Calculated properties

rev-vdW-DF2 predicts that kesterite ZnCu2GeS4 ((110) in-plane biaxial strain of -3%) has a computed VBM–CBM gap of 0.4 eV. As measured, unstrained ZnCu2GeS4 (I-4) has a band gap of 2.11 eV (10 K, optical transmission).
HSE12s gives InZnRh2 in P4/mmm, no. 123 a computed VBM–CBM gap of 0.0 eV.